DFT results

Cd₃Hg₂ZnS₆ (P3m1, No. 156) was studied in r2SCAN+rVV10, where its theoretical largest eigenvalue gap in the neighborhood of the Fermi level equals 0.673 eV and its theoretical energy gap between occupied and unoccupied states equals 0.673 eV.
S replacing P (next to 4 Ga) in In₂Ga₄P₅As (R3, No. 146) (1/10 substitution) was studied in DFT (PBEsol), where its theoretical largest eigenvalue gap in the neighborhood of the Fermi level equals 0.493 eV and its theoretical energy gap between occupied and unoccupied states equals 0.000 eV.
Within HSE06 hybrid DFT, a neutral Zn-on-Te antisite (site 6 of 7) in CdZn7SeTe7 (Pm) (32-atom cell) is found to have a theoretical largest eigenvalue gap in the neighborhood of the Fermi level of 0.294 eV and a theoretical energy gap between occupied and unoccupied states of 0.294 eV.
Be replacing Al (site 1 of 4) in GaAl₄NAs₄ (Cm, No. 8) (doped with 12.5% beryllium) was studied in r2SCAN+D3(BJ)-ATM, where its theoretical largest eigenvalue gap in the neighborhood of the Fermi level equals 0.512 eV and its theoretical energy gap between occupied and unoccupied states equals 0.000 eV.
Within AM05, Pd₃Zn₂O₈ (C2/m, No. 12) is found to have a theoretical largest eigenvalue gap in the neighborhood of the Fermi level of 0.892 eV and a theoretical energy gap between occupied and unoccupied states of 0.892 eV.
SrPSe₃ (P2₁/c, No. 14) was studied in RS-DDH, where its theoretical largest eigenvalue gap in the neighborhood of the Fermi level equals 3.576 eV and its theoretical energy gap between occupied and unoccupied states equals 3.576 eV.
Within HSE06 hybrid DFT, K replacing vanadium in tetragonal LaVO₄ (1/6 substitution) (remark: doubtful) is found to have a theoretical largest eigenvalue gap in the neighborhood of the Fermi level of 2.442 eV. In the lab, undoped LaVO4 (monoclinic monazite, P21/c) shows a band gap of 3.5 eV (powder).
Within r2SCAN meta-GGA, Ni replacing In in wurtzite InP (1/18 substitution) (remark: doubtful: the moment doesn't fit the electron count, so bands are partly filled on this k-mesh) is found to have a theoretical largest eigenvalue gap in the neighborhood of the Fermi level of 0.555 eV and a theoretical energy gap between occupied and unoccupied states of 0.000 eV. As measured, InP (P63mc) has a band gap of 1.42 eV (nanostructure, 300 K, photoluminescence).
Within B1WC, a neutral Ge interstitial in Ge8S3Se5 (P1) (32-atom cell) (remark: doubtful) is found to have a theoretical largest eigenvalue gap in the neighborhood of the Fermi level of 0.556 eV and a theoretical energy gap between occupied and unoccupied states of 0.556 eV.
Within vdW-DF3-opt1, Y replacing Sc in a sheet of ScI₃ (1/8 substitution) is found to have a theoretical largest eigenvalue gap in the neighborhood of the Fermi level of 2.024 eV and a theoretical energy gap between occupied and unoccupied states of 2.024 eV.
As replacing Ge (next to 4 Pt) in Ti₄Pt₃NiGe₄ (Amm2, No. 38) (1/8 substitution) was studied in DFT (PBEsol), where its theoretical largest eigenvalue gap in the neighborhood of the Fermi level equals 0.757 eV and its theoretical energy gap between occupied and unoccupied states equals 0.000 eV.
Re replacing In in corundum-type In₂O₃ (R3̄c, No. 167) (1/16 substitution) was studied in HISS (remark: doubtful: the moment doesn't fit the electron count, so bands are partly filled on this k-mesh), where its theoretical largest eigenvalue gap in the neighborhood of the Fermi level equals 1.759 eV, its theoretical energy gap between occupied and unoccupied states equals 0.000 eV, its total spin magnetic moment of the cell equals 3 μ_B and its maximum local spin moment equals 1.864 μ_B. When undoped In2O3 (corundum (α), R-3c) is measured, the optical gap is 3.7 eV.
Bi replacing Si in chalcopyrite MgSiP₂ (1/10 substitution) was studied in r2SCAN+rVV10, where its theoretical largest eigenvalue gap in the neighborhood of the Fermi level equals 0.841 eV and its theoretical energy gap between occupied and unoccupied states equals 0.151 eV. In the lab, undoped MgSiP2 (chalcopyrite, I-42d) shows a band gap of 2.03 eV (298 K, pseudodirect, E perpendicular to c, photoconductivity).
Within HSE06 hybrid DFT, Sn replacing Ta in monoclinic LaTaO₄ (1/4 substitution) is found to have a theoretical largest eigenvalue gap in the neighborhood of the Fermi level of 4.688 eV, a theoretical energy gap between occupied and unoccupied states of 0.149 eV, a total spin magnetic moment of the cell of 1 μ_B and a maximum local spin moment of 0.393 μ_B.
A neutral Mo vacancy in Na₄MoN₂O₂ (P1̄, No. 2) (36-atom supercell) was studied in DFT-LDA, where its theoretical largest eigenvalue gap in the neighborhood of the Fermi level equals 1.616 eV and its theoretical energy gap between occupied and unoccupied states equals 1.616 eV.
Within MN15, W replacing Sb (site 2 of 2) in GeSb₂Te₄ (R3m, No. 160) (1/8 substitution) is found to have a theoretical largest eigenvalue gap in the neighborhood of the Fermi level of 1.499 eV, a theoretical energy gap between occupied and unoccupied states of 1.499 eV, a total spin magnetic moment of the cell of 3 μ_B and a maximum local spin moment of 2.239 μ_B.